Computed values

DFT-r2SCAN gives Ra2YMoO6 (space group Fm-3m) (-0.75% biaxial strain in the (001) plane) a density of 8.083 g/cm³, a mean distance to the nearest neighbour of 2.199 Å, a shortest distance from Ra to its first shell of neighbours of 2.977 Å, a longest distance from Ra to its first shell of neighbours of 2.995 Å and a strain normal to the (001) plane of 0.450 %.

DFT-r2SCAN gives LuB2C2 (space group P4/mbm) a density of 7.561 g/cm³, a mean distance to the nearest neighbour of 1.734 Å, a lattice constant a of 5.302 Å, a lattice constant c of 3.447 Å and a mean distance from the Lu site to its 16 nearest neighbours of 2.658 Å. Experimentally, it has a = 5.321, c = 3.447 Å (neutron powder diffraction).

DFT-r2SCAN predicts that hexagonal SnFe₃Ge₂ (space group P6/mmm, hexagonal) has a density of 7.587 g/cm³, a mean distance to the nearest neighbour of 2.531 Å, a lattice constant a of 5.191 Å, a lattice constant c of 4.047 Å and a mean distance from the Fe site to its 10 nearest neighbours of 2.565 Å.

DFT-r2SCAN predicts that monoclinic Li₂LaBiSe₂S₂ (space group P2/m, monoclinic) has a density of 5.076 g/cm³, a mean distance to the nearest neighbour of 2.818 Å, a lattice constant a of 6.844 Å, a lattice constant b of 4.150 Å, a lattice constant c of 7.133 Å and a β of the conventional cell of 109.5 °.

DFT-r2SCAN gives trigonal V₃WGa₂C₂ (space group P3m1, trigonal) a density of 8.552 g/cm³, a mean distance to the nearest neighbour of 2.194 Å, a lattice constant a of 2.952 Å, a lattice constant c of 12.87 Å and a mean distance from the Ga site to its 12 nearest neighbours of 2.827 Å.

DFT-r2SCAN gives tetragonal MgZrRuAg (space group P4mm, tetragonal) a density of 7.498 g/cm³, a mean distance to the nearest neighbour of 2.764 Å, a lattice constant a of 3.242 Å, a lattice constant c of 6.835 Å and a mean distance from the Ag site to its 14 nearest neighbours of 3.112 Å.

DFT-r2SCAN gives monoclinic PbSi₃ (space group C2/m, monoclinic) a density of 4.971 g/cm³, a mean distance to the nearest neighbour of 2.426 Å, a lattice constant a of 13.60 Å, a lattice constant b of 4.093 Å, a lattice constant c of 7.091 Å and a β of the conventional cell of 99.28 °.

DFT-r2SCAN predicts that trigonal Hf₂Ti₃MoN₆ (space group P3̄m1, trigonal) has a density of 9.131 g/cm³, a mean distance to the nearest neighbour of 2.156 Å, a lattice constant a of 3.088 Å, a lattice constant c of 14.98 Å and a mean distance from the Mo site to its 6 nearest neighbours of 2.186 Å.

DFT-r2SCAN predicts that tetragonal CsRb₂TlCl₄ (space group I4/mmm, tetragonal) has a density of 3.630 g/cm³, a mean distance to the nearest neighbour of 3.272 Å, a lattice constant a of 6.685 Å, a lattice constant c of 13.31 Å, a mean distance from Rb to its 6 nearest neighbours of 3.340 Å and a mean distance from Cs to its 6 nearest neighbours of 3.388 Å.

DFT-r2SCAN predicts that hexagonal Ti₄SnC₂Se (space group P6̄m2, hexagonal) has a density of 6.046 g/cm³, a mean distance to the nearest neighbour of 2.311 Å, a lattice constant a of 3.215 Å, a lattice constant c of 12.68 Å and a mean distance from the Ti site to its 3 nearest neighbours of 2.156 Å.

DFT-r2SCAN predicts that cubic V₆IrGa (space group Pm3̄, cubic) has a density of 8.788 g/cm³, a mean distance to the nearest neighbour of 2.422 Å, a lattice constant a of 4.751 Å and a mean distance from the Ga site to its 12 nearest neighbours of 2.663 Å.

DFT-r2SCAN predicts that cubic La₆Al₂O (space group Fm3̄m, cubic) (+1.5% uniaxial strain along [110]) has a density of 5.748 g/cm³, a mean distance to the nearest neighbour of 2.744 Å, a shortest distance from Al to its first shell of neighbours of 3.563 Å, a longest distance from Al to its first shell of neighbours of 3.631 Å and a mean transverse strain of -0.359 %.